First-principles data

MACE-MPA-0 (machine-learned potential) predicts that Nb2La2CaO9 [I4/mmm, #139] has an elastic stiffness c11 of 292.7 GPa, an elastic stiffness c12 of 55.24 GPa, an elastic stiffness c13 of 64.30 GPa, an elastic stiffness c33 of 122.8 GPa and an elastic stiffness c44 of -111.0 GPa.
SevenNet-l3i5 (machine-learned potential) gives Ca2Ag3Ga [R-3m] a GH of 20.18 GPa, an E_VRH of 54.18 GPa, an elastic stiffness c11 of 89.96 GPa, an elastic stiffness c12 of 44.96 GPa, an elastic stiffness c13 of 39.26 GPa and an elastic stiffness c33 of 89.57 GPa.
LAK predicts that AuCu2Li [I-4m2] has a mean density of states in a window of roughly ±0.2 eV centred on EF of 0.252 states/eV per atom and a Fermi-surface average of vF of 10.32 10⁵ m/s.
PBEsol+DMFT predicts that MgCoMn2 [F-43m, #216] (remark: not the ground state) has a largest paramagnetic-state d-shell local moment at long times of 3.195 Bohr magnetons and a maximum short-time (τ = 0) d-shell moment of 3.430 Bohr magnetons.
evGW0@r²SCAN predicts that ZrSeTe [I212121, #24] (+0.5% [010] uniaxial strain) has a computed band gap of 2.34 eV.
r²SCAN predicts that LuY2La3O9 [P3m1, #156] ((10-10) plane strained biaxially by -2.25%) has an electron effective mass m* of 2.00 mₑ.
r²SCAN+D4 predicts that C6Al2Cl10N2S4 [P-1, #2] (under an applied pressure of 1 GPa) has a V/N of 20.6 Å³ per atom. As measured, C6Al2Cl10N2S4 (P-1) at ambient pressure has a volume of 22.63 Å³/atom (293 K, diffraction).
r²SCAN gives AlInO3 [R3c, #161] a softest optical mode frequency at q = 0 (negative if unstable) of 150.9 cm-1, a relative permittivity εr (electronic contribution, averaged over directions) of 3.845 and a static refractive index n(0) averaged over directions of 1.961.
r²SCAN+rVV10 gives NbTi2SiGe5 [C2, #5] (under an applied pressure of 8 GPa) a mean density of states in a window of roughly ±0.2 eV centred on EF of 0.292 states/eV per atom.
r²SCAN gives ZnV7 [I4/mmm, #139] a V/N of 13.3 Å³ per atom.
PBEsol predicts that BiPbPO6 [P312, #149] (remark: doubtful) has a relative permittivity εr (electronic contribution, averaged over directions) of 5.697 and a static refractive index n(0) averaged over directions of 2.387.
PBEsol+DMFT predicts that Zr2V2S7Se [Cm] (on the lattice of Zr2Sn2S7Se) has a largest paramagnetic-state d-shell local moment at long times of 1.448 Bohr magnetons and a maximum short-time (τ = 0) d-shell moment of 2.103 Bohr magnetons.
r²SCAN+rVV10 gives H2Ca2O3 [P-3m1, #164] (-0.8% [11-20] uniaxial strain) a V/N of 11.7 Å³ per atom.
MACE-MPA-0 (machine-learned potential) predicts that Pb3SeTe2 [I4/mmm, #139] (under an applied pressure of 3 GPa) has a V/N of 31.6 Å³ per atom.
rev-vdW-DF2 predicts that CuCrNb4B4 [P4/m, #83] has a computed band gap of 0.00 eV.
PBEsol gives TbOF [P4/nmm, #129] a formation enthalpy of -3.74 eV atom⁻¹.
rSCAN gives chalcopyrite magnesium silicon phosphide [I-42d, #122] a computed lowest direct bandgap of 1.617 eV. Experimentally, it has a band gap of 2.03 eV (chalcopyrite, 298 K, pseudodirect, E perpendicular to c, photoconductivity).
PBEsol predicts that CsBaBi [P4/nmm] (at 3 GPa) has a Debye temperature from elastic constants of 72.58 K.
r²SCAN gives Cd3HgS2Se2 [R3m] a hole effective mass (harmonic mean over directions) of 0.201 mₑ.
r²SCAN predicts that MoCs3O3F3 [R3, #146] has a V/N of 21.6 Å³ per atom.
HSE06 predicts that Ta2BiInO8 [I-4, #82] has a calculated density of 9.092 g/cc, an average distance from each atom to its closest neighbor of 1.955 Å, a unit-cell parameter a of 5.198 Å, a c-axis length of 11.00 Å and a Ta-site bond length averaged over the 4 nearest neighbours of 1.879 Å.
PBEsol gives Li2SrSe2 [P-3m1] an elastic stiffness c13 of 23.74 GPa, an elastic stiffness c33 of 77.40 GPa, an elastic stiffness c44 of 29.80 GPa, a ν (Hill average) of 0.219, a polycrystalline longitudinal sound velocity of 4.455 km s⁻¹ and an isotropic aggregate VS of 2.672 km s⁻¹.
PBEsol+DMFT gives W5Rh [P4/mmm] a largest paramagnetic-state d-shell local moment at long times of 0.192 Bohr magnetons, a maximum short-time (τ = 0) d-shell moment of 1.282 Bohr magnetons and a quasiparticle mass enhancement of 1.082.
optPBE-vdW gives Mg5Au3 [Cmmm] a formation enthalpy of -0.53 eV atom⁻¹.